First-principles data

- WSTe in P63mc, sheet, 3 ML: GGA-PBE (remark: doubtful) electron work function 3.0 eV
- Si4Ge3C in P-43m, neutral C-site vacancy, 32-atom supercell, referenced to the pure elements: DFT-LDA (remark: doubtful: it includes the strain energy of another functional's geometry) formation enthalpy 0.0 eV
- boron nitride in I-4m2, O on the N site, -2% biaxial strain in the (001) plane, 1/16 doping: GGA-PBE unit cell dimension a 2.511 Å, unit-cell edge length c 3.677 Å, average of the 4 shortest interatomic distances from the doping site 1.646 Å, ΔV_atom/V_atom 0.599 %
- AlBNSb in P-6m2: PBE+D3(BJ) atomic volume 18 Å3/atom
- Si6C5Ge in P1: DFT-LDA N(E) within ~0.4 eV of EF 0.097 states/eV per atom
- AlGaO3 in R3c: B3LYP calculated E_gap 6.1 eV; vs experiment: AlGaO3 (alloy, R-3c): band gap = 6.45 eV (film, XPS energy-loss onset)
- calcium monosilicide, (001) film, thickness ≈ 8 Å: GGA-PBEsol unit cell dimension a 4.479 Å, lattice parameter b 10.68 Å, average nearest-neighbor distance ⟨dNN⟩ 2.725 Å, separation of the outermost nuclei along the surface normal 6.182 Å
- InAlGa2P4 in Cm: GW (G₀W₀@PBE) calculated E_gap 2.0 eV
- Bi4S3Te3 in Cm, sheet, 2 layers: PBE+D3(BJ) (remark: doubtful) electron affinity 4.3 eV
- SnBiSbTe4 in R3m: optB88-vdW calculated min. direct gap 0.278 eV
- beta-trilithium phosphate: GGA-PBE unit cell dimension a 6.148 Å, lattice parameter b 5.275 Å, unit-cell edge length c 4.898 Å, ρ 2.421 g cm⁻³, average nearest-neighbor distance ⟨dNN⟩ 1.704 Å, mean P–neighbor distance (4 nearest neighbors) 1.560 Å; vs experiment: a = 6.115, b = 5.234, c = 4.845 Å (on the paper's own axes), density = 2.471 g/cm³ (β, powder, X-ray density, XRD Rietveld refinement)
- arsenopyrite (iron sulfarsenide), (010) surface, slab thickness = 8.4 Å: HSE (remark: doubtful: the step to a band edge, which was taken from another method's bands, may not hold here) calculated E_gap 0.5 eV; vs experiment: bulk FeAsS (P21/c): band gap = 0.78 eV
- sodium sulphide, (111) film, thickness ≈ 11 Å: GGA-PBEsol electron affinity 1.7 eV
- (110)-oriented W6Mo surface in C2/m, slab thickness = 13.0 Å: EAM (force field) surface energy σ 2.8 J/m2
- Ag3Na5O4 in I4/mmm: GGA-PBE unit cell dimension a 6.891 Å, unit-cell edge length c 8.357 Å
- pyrite-type osmium disulfide in Pa-3: r²SCAN (remark: doubtful: the average over energy may be far from the value at the Fermi level itself, and can even change the other way) N(E) within ~0.4 eV of EF 0.036 states/eV per atom